| compound | space group | case | method | remark | result | measured |
|---|---|---|---|---|---|---|
| KLaSn2O6 | Fm-3m | - | PBEsol | - | energy relative to the P4/mmm structure 97.24 meV/atom | - |
| Ta₃W₄Ag | Pm | +1% uniaxial strain along [010] | PBE | - | lattice constant a 2.755 Å; lattice constant b 4.702 Å; lattice constant c 10.59 Å; density 16.86 g/cm³; mean distance to the nearest neighbour 2.739 Å; shortest distance from W to its first shell of neighbours 2.691 Å | - |
| HfNb2TiSi4 | R3m | - | MACE-MPA-0 (machine-learned potential) | without LO-TO splitting | top optical phonon 354 cm⁻¹ | - |
| lead zirconium oxide (PbZrO₃) | P4mm | - | MACE-MPA-0 (machine-learned potential) | - | volume 15.2 Å³ per atom | PbZrO3 (Pbam): volume 14.25 Å³/atom (300 K, diffraction) |
| SnMgO2 | - | sheet, -3% uniaxial strain along a shortest lattice vector | HSEsol | doubtful | electron affinity 1.05 eV | - |
| h-BN | P63/mmc | - | GW (G0W0@PBE) | - | calculated band gap 4.93 eV | band gap 6.0 eV (hexagonal) |
| 19H-carborundum | - | - | LDA | doubtful: it includes the strain energy of another functional's geometry | energy of formation -0.30 eV per atom | SiC (phase not stated): formation enthalpy -65 kJ/mol (298 K) |
| HfGeO4 | P-4m2 | - | MACE-MPA-0 (machine-learned potential) | doubtful: the cell is unstable against strain in DFT | elastic constant C11 271.6 GPa; elastic constant C12 268.9 GPa; elastic constant C13 64.06 GPa; elastic constant C33 162.6 GPa; elastic constant C44 -293.3 GPa | - |
| copper monoxide (CuO) | P4₂/mmc | -0.75% biaxial strain in the (001) plane | LDA | - | volume 10.2 Å³ per atom | unstrained CuO (C2/c): volume 9.85 Å³/atom (diffraction) |
| Ge₂HfSnO₆ | P4/m | - | MACE-MPA-0 (machine-learned potential) | - | bulk modulus 158 GPa | - |
| RbInS2 | I4/mcm | - | MACE-MPA-0 (machine-learned potential) | - | lowest optical phonon at the zone centre (negative if imaginary) 42.52 cm⁻¹ | - |
| BaSc₂ZrO₆ | P4/mmm | - | PBEsol | doubtful | hole mass (harmonic mean over directions) 0.945 m_e | - |
| magnesium tin nitride (MgSnN₂) | R3m | +3% biaxial strain in the (11-20) plane | PBEsol | - | strain normal to the (11-20) plane -1.658 % | - |
| SnIn₂ZrO₆ | R32 | - | r2SCAN | - | volume 13.4 Å³ per atom | - |
| CdMgSSe | Pmm2 | - | PBEsol | - | volume 25.3 Å³ per atom | - |
| W₃Ti₂Si₄ | C2/m | on the lattice of W3Zr2Si4 | r2SCAN | - | mean distance to the nearest neighbour 2.620 Å; mean distance from the Ti site to its 14 nearest neighbours 2.916 Å | - |
| CoNi₂Pd | P2/m | - | LDA | - | density of states within about 0.2 eV of the Fermi level 1.412 states/eV per atom; mean Fermi velocity 2.467 10⁵ m/s; spin polarisation near the Fermi level -76.94 %; largest spin moment on one atom 1.739 μB | - |
| CuSnO2 | - | sheet, +1.5% biaxial strain in its plane | r2SCAN | - | calculated band gap 0.00 eV | - |
| zirconium(IV) selenide (ZrSe₂) | - | ultrathin sheet | PBEsol | - | lowest optical phonon at the zone centre (negative if imaginary) 106.7 cm⁻¹ | - |
| rubidium auride (RbAu) | Pm3̄m | -1.5% biaxial strain in the (001) plane | r2SCAN | - | energy relative to the unstrained cell 1.384 meV/atom; mean in-plane stress, positive in tension -0.397 GPa | - |
| B₄AlNAs₄ | R3m | on the lattice of B4AlNP4 | HSE06 | - | calculated smallest direct gap 2.202 eV | - |
| V₄CN₃ | Pm3̄m | on the lattice of Ti4CN3 | PBE | doubtful | elastic constant C12 107.7 GPa; largest spin moment on one atom 0.000 μB; Poisson's ratio (Hill average) 0.222 | - |
| Rb2CrMo3O12 | R-3m | - | PBE+U | - | volume 15.0 Å³ per atom | - |
| AuCu3-type YIn₃ | Pm3̄m | - | LDA | - | longitudinal speed of sound in a polycrystal 3.797 km/s; transverse speed of sound in a polycrystal 2.046 km/s; elastic Debye temperature 238.9 K | - |
| MgZrCl₃ | Cmcm | - | PBE | doubtful: a missing or small moment may come from starting with too little spin, or none | energy of formation -0.86 eV per atom | - |
| ZrTiCo₂Sb₂ | P4̄m2 | - | LDA | - | lowest optical phonon at the zone centre (negative if imaginary) 109.4 cm⁻¹ | - |
| WAl | C2/m | on the lattice of TiAl | PBE | - | density of states within about 0.2 eV of the Fermi level 0.685 states/eV per atom | - |
| CoTe | P63/mmc | on the lattice of CrTe | LAK | - | density of states within about 0.2 eV of the Fermi level 0.892 states/eV per atom; mean Fermi velocity 2.985 10⁵ m/s; spin polarisation near the Fermi level -7.04 %; largest spin moment on one atom 2.299 μB | - |
| Zr₃N₂O₃ | Cmc2₁ | -1.5% biaxial strain in the (001) plane | r2SCAN | doubtful | energy relative to the unstrained cell 8.091 meV/atom | - |
| bismuth(III) bromide (BiBr₃) | - | ultrathin sheet | HSE06 | - | calculated smallest direct gap 3.880 eV | - |
| Sb₄S₃Se₃ | P2₁/m | - | PET-MAD-S 1.6+D3(BJ) (machine-learned potential) | - | volume 26.2 Å³ per atom | - |
| manganese monotelluride (MnTe) | Fm3̄m | - | PBE | not the ground state | net moment 2.21 μB per atom | - |